C12H6O2S2 (P21/c): calculated and measured properties

### Volume
| source | value | notes |
|---|---|---|
| r²SCAN+rVV10 | 10.95 Å³/atom | calculated |
| expt. | 11.26 Å³/atom | 95 K, diffraction |